Formula	Space group	experiment	Theory	c33 [GPa]	c44 [GPa]	c66 [GPa]
diiron arsenide (Fe2As)	#129	-	rVV10	286	22.8	39.6
B2 thallium bromide	-	C44 7.5 GPa (CsCl type)	vdW-DF2	36.1	5.5	5.5
fluorite-type strontium chloride	#225	C44 9.72 GPa (195 K, ultrasonic pulse echo)	vdW-DF-cx	72.8	9.8	9.8
fluorite CdF2	Fm-3m	C44 21.75 GPa (fluorite, single crystal, 300 K, ultrasonic)	HSE06+D3	189	22.4	22.4
AlB2-type scandium diboride	-	-	LAK	404	196	240
Nb2CAs MAX phase	-	-	PBE0	414	193	138
CeVO4	I41/amd	-	PBE+U	270	38.9	12.7
erbium orthovanadate (ErVO4)	#141	C33 313 GPa (Brillouin scattering), C44 50.1 GPa (Brillouin scattering), C66 17.7 GPa (Brillouin scattering)	LAK	323	49.1	21.3
θ-CuAl2	I4/mcm	-	SCAN	220	45.7	52.3
thenardite-type cadmium orthosilicate	-	-	rev-vdW-DF2	265	21.3	39.1
cubic rubidium borohydride	#216	-	BLYP	21.9	5.1	5.1
IrEuGe3	#107	-	B3LYP	148	31.2	37.0